Calculations on KNCO [R3m] with PET-MAD-S 1.6 (machine-learned potential) (remark: without LO-TO splitting) yield a top zone-centre optical mode of 2177 1/cm.
With HSE06 hybrid DFT, we obtain for ScBiO4 [Cmmm] (remark: doubtful: two programs disagree under PBEsol) a computed minimum direct band gap of 1.881 eV.
With rVV10, we obtain for C4H6N6O3 [C2/c, no. 15] (3 GPa) an average volume per atom of 8.3 Å³ per atom. Experiment gives C4H6N6O3 (C2/c) at ambient pressure a volume of 9.76 Å³/atom (100 K, diffraction).
With HSE06 hybrid DFT, we obtain for MgZn3Se4 [Cm] a computed VBM–CBM gap of 2.56 eV.
Calculations on Ac2NOCl [P3m1] with r2SCAN meta-GGA yield a lowest zone-center optical phonon frequency (negative if imaginary) of 82.78 1/cm.
Calculations on V5MnNi4 [P4/mmm, no. 123] with DFT (PBEsol) (remark: without LO-TO splitting) yield a top zone-centre optical mode of 330 1/cm.
With DFT (PBEsol), we obtain for Cs2MnCl5Br [I4mm, no. 107] (spiral magnetic structure, 120° turn angle) a highest spin moment of any atom of 2.857 μB and a relative total energy (ferromagnetic start = 0) of -3.407 meV per Mn atom.
With r2SCAN meta-GGA, we obtain for Ni3AuSn2 [P6/mmm, no. 191] (P6/mmm ordering, 67% unlike pairs) a near-Fermi-level density of states (DOS, window half-width ≈ 0.4 eV) of 0.659 states/eV per atom.
With HSE06 hybrid DFT, we obtain for U3Sb4 [I-43d] a highest spin moment of any atom of 2.518 μB. As measured, U3Sb4 (I-43d) has an ordered moment of 2.36 μB (Th3P4 type, for U, U5-6 sites, net moment along [001]).
With DFT (PBEsol), we obtain for TaWAs2 [Imm2, no. 44] an average volume per atom of 16.4 Å³ per atom.
Calculations on ZnSnO3 [R-3c] with PBE0 yield a computed VBM–CBM gap of 3.85 eV. In experiments on ZnSnO3 (phase not stated), the band gap is 3.5 eV (1e+20 carriers per cm³).
Calculations on Zr3Te [I-4] with PET-OMAD-S (machine-learned potential) yield a bulk modulus B_0 of 110 GPa.
With r2SCAN meta-GGA, we obtain for Co5Si6 [Immm, no. 71] a magnetization M of 0.29 μB/atom.
With HSE06 hybrid DFT, we obtain for CaAgS2 [P4/mmm, no. 123] a near-Fermi-level density of states (DOS, window half-width ≈ 0.2 eV) of 0.250 states/eV per atom and an average Fermi velocity of 9.189 10⁵ m/s.
Calculations on Cs6H4ClF [C2/m] with DFT (PBEsol) (remark: doubtful) yield a reciprocal of the direction-averaged inverse hole effective mass of 1.433 m0.
With PBEsol+SOC, we obtain for LaPd2Ga [P63/mmc, no. 194] a near-Fermi-level density of states (DOS, window half-width ≈ 0.2 eV) of 0.532 states/eV per atom.